## GeSb2Te4 [R3m, no. 160], Y replacing Sb (site 1 of 2), site fraction 1/8
B1WC results
calculated widest gap near the Fermi level: 0.685 eV
calculated gap between filled and empty levels: 0.685 eV

## BaHgSnS4 [Ama2, no. 40], Bi replacing Sn, site fraction 1/4
DFT-HSE06 results
calculated widest gap near the Fermi level: 1.169 eV
calculated gap between filled and empty levels: 0.834 eV
net spin moment of the cell: 1 μB
largest spin moment on one atom: 0.286 μB
experiment: undoped BaHgSnS4 (Ama2): band gap = 2.77 eV (powder)

## Sc2GaAlN4 [C2/m, no. 12], neutral missing N atom (next to 2 Al, 1 Ga and 3 Sc), cell size N_atoms = 32
DFT-HSE06 results
calculated widest gap near the Fermi level: 1.401 eV
calculated gap between filled and empty levels: 0.000 eV

## shcherbinaite (V2O5), Li replacing vanadium, site fraction 1/8
DSH results
calculated widest gap near the Fermi level: 4.538 eV
calculated gap between filled and empty levels: 4.538 eV
net spin moment of the cell: 2 μB
largest spin moment on one atom: 0.975 μB
experiment: undoped V2O5 (Pmmn): band gap = 2.23 eV

## Cd3Zn2Te5 [I-4m2, no. 119]
r2SCAN+D3(BJ) results
calculated widest gap near the Fermi level: 1.297 eV
calculated gap between filled and empty levels: 1.297 eV
experiment: Zn0.40Cd0.60Te (alloy, F-43m): band gap = 1.84 eV (film, 4.5 K, exciton photoluminescence plus binding energy)

## In3Ga3Se5Te [P3m1], neutral In-on-Ga antisite (site 1 of 3), 48-atom cell
DD-RSH-CAM results
calculated widest gap near the Fermi level: 1.269 eV
calculated gap between filled and empty levels: 1.269 eV

## AgInSe2O8 [C2/m], N substituting for O (site 2 of 3), 1 in 32
DFT-PBEsol results
remark: doubtful
calculated widest gap near the Fermi level: 0.563 eV

## AlGaN2 [P3m1, no. 156], neutral missing Al atom (site 1 of 2), cell size N_atoms = 32
rSCAN results
calculated widest gap near the Fermi level: 1.380 eV
calculated gap between filled and empty levels: 0.472 eV

## ScInGaN3 [C2, no. 5], neutral antisite Ga on the In sublattice (site 1 of 2), cell size N_atoms = 48
DSH+SOC results
calculated widest gap near the Fermi level: 3.124 eV
calculated gap between filled and empty levels: 3.124 eV

## Ag4Br3I [I-42m, no. 121], neutral missing Br atom (site 1 of 2), cell size N_atoms = 32
r2SCAN+D3(BJ) results
calculated widest gap near the Fermi level: 2.050 eV
calculated gap between filled and empty levels: 0.000 eV
experiment: undoped AgBr0.75I0.25 (alloy, Fm-3m): band gap = 2.45 eV (4.2 K, analysis of the indirect optical absorption edge)

## Cs2Cu3SnF12 [R-3m]
r2SCAN+D3(BJ) results
remark: not the ground state
calculated widest gap near the Fermi level: 1.317 eV
calculated gap between filled and empty levels: 1.317 eV

## Ga3BAs4 [P1, no. 1]
DFT-HSE06 results
calculated widest gap near the Fermi level: 1.052 eV
calculated gap between filled and empty levels: 1.052 eV

## In3GaSe3S [R3m, no. 160], neutral antisite S on the Se sublattice (site 3 of 3), cell size N_atoms = 32
r2SCAN+D3(BJ) results
calculated widest gap near the Fermi level: 0.925 eV
calculated gap between filled and empty levels: 0.925 eV

## Ga2Te5 [I4/m, no. 87], Sn replacing Te (4-fold site), site fraction 1/20
DFT-HSE06 results
calculated widest gap near the Fermi level: 1.437 eV
calculated gap between filled and empty levels: 1.437 eV
experiment: Ga2Te5 (I4/m): smallest direct gap = 1.36 eV (film, optical absorption corrected for scattering)

## Na2IrF6 [P-31m], neutral Ir interstitial, 27-atom cell
r2SCAN+D3(BJ)-ATM results
calculated widest gap near the Fermi level: 1.786 eV
calculated gap between filled and empty levels: 1.786 eV

## MgGeO3 ilmenite
DFT-HSE06 results
calculated widest gap near the Fermi level: 5.952 eV
calculated gap between filled and empty levels: 5.952 eV
experiment: MgGeO3 (Pbca): optical gap = 5.68 eV (polycrystal, 295 K, diffuse reflectance)

## Rb2Mn3S4 [Ibam, no. 72], neutral missing Mn atom (site 2 of 2), cell size N_atoms = 36
PBEsol0 results
remark: not the ground state
calculated widest gap near the Fermi level: 2.169 eV
net spin moment of the cell: 53 μB
largest spin moment on one atom: 4.417 μB

## InAlP2 [Pm, no. 6], C replacing P (site 1 of 6), site fraction 1/12
DFT-HSE06 results
calculated widest gap near the Fermi level: 1.880 eV
calculated gap between filled and empty levels: 0.000 eV
experiment: Al0.5In0.5P (alloy, F-43m): smallest direct gap = 2.69 eV (film, 5 K)

## SiO2 [P-1], Be substituting for Si (site 1 of 2), 1 in 12
DFT-HSE06 results
calculated widest gap near the Fermi level: 5.096 eV
calculated gap between filled and empty levels: 2.270 eV
net spin moment of the cell: 2 μB
largest spin moment on one atom: 0.414 μB
experiment: undoped SiO2 (amorphous, fused silica): band gap = 9.0 eV (298 K)

## WMo3S3Se5 [Pm, no. 6], P replacing S (site 1 of 3), site fraction 1/6
HSE06+D3(BJ) results
calculated widest gap near the Fermi level: 0.753 eV
calculated gap between filled and empty levels: 0.000 eV

## RaPdO2 [Cmcm, no. 63], Sr replacing Ra, Sr doping level: 12.5%
DFT-PBEsol results
calculated widest gap near the Fermi level: 0.644 eV
calculated gap between filled and empty levels: 0.644 eV

## Ba2ZnO3 [C2/c, no. 15], Fe replacing Zn, site fraction 1/4
WC results
remark: doubtful
calculated widest gap near the Fermi level: 1.357 eV

## scheelite-type YVO4 [I41/a, no. 88], S replacing O, site fraction 1/16
HSEsol results
calculated widest gap near the Fermi level: 2.841 eV
calculated gap between filled and empty levels: 2.841 eV
experiment: undoped YVO4 (I41/amd): optical gap = 4.0 eV (absorption edge, approximate)

## AuCoS2 [P63/mmc, no. 194]
DFT-HSE06 results
calculated widest gap near the Fermi level: 1.218 eV
calculated gap between filled and empty levels: 1.218 eV

## Li2LaAlO4 [I-42m], Cd substituting for Li, 1 in 8
DFT-HSE06 results
calculated widest gap near the Fermi level: 3.699 eV
calculated gap between filled and empty levels: 0.576 eV
net spin moment of the cell: 1 μB
largest spin moment on one atom: 0.160 μB

## Mg2CdZnS4 [P3m1, no. 156], Hg replacing Cd (site 2 of 2), site fraction 1/6
r2SCAN+SOC results
calculated widest gap near the Fermi level: 1.993 eV
calculated gap between filled and empty levels: 1.993 eV

## hexagonal Ga2S3 [P61, no. 169], As replacing Ga (site 1 of 2), site fraction 1/12
DD-RSH-CAM results
calculated widest gap near the Fermi level: 2.996 eV
calculated gap between filled and empty levels: 2.996 eV
experiment: undoped Ga2S3 (Cc): band gap = 3.2 eV

## InGaSSe [R3m, no. 160], neutral missing In atom (next to 1 Ga and 3 S), cell size N_atoms = 32
HSE06+D3(BJ) results
calculated widest gap near the Fermi level: 1.230 eV
calculated gap between filled and empty levels: 0.000 eV
net spin moment of the cell: 1 μB
largest spin moment on one atom: 0.168 μB

## LaSF [Pnma], Cl substituting for F, 1 in 8
DFT-HSE06 results
calculated widest gap near the Fermi level: 3.921 eV
calculated gap between filled and empty levels: 3.921 eV
experiment: undoped LaSF (tetragonal, PbFCl type, P4/nmm): optical gap = 3.0 eV (diffuse reflectance)

## HgZn5S6 [P3m1, no. 156], neutral missing Zn atom (site 1 of 5), cell size N_atoms = 36
DFT-r2SCAN results
calculated widest gap near the Fermi level: 1.423 eV
calculated gap between filled and empty levels: 0.000 eV

## Sc3GaO6 [R-3, no. 148], Cd replacing Sc, site fraction 1/12
DFT-HSE06 results
calculated widest gap near the Fermi level: 4.860 eV
calculated gap between filled and empty levels: 0.975 eV
net spin moment of the cell: 1 μB
largest spin moment on one atom: 0.517 μB

## MgZnTe2 [Pnma], neutral Te vacancy (next to 1 Mg and 3 Zn), 32-atom cell
sX-LDA results
calculated widest gap near the Fermi level: 1.800 eV
calculated gap between filled and empty levels: 1.800 eV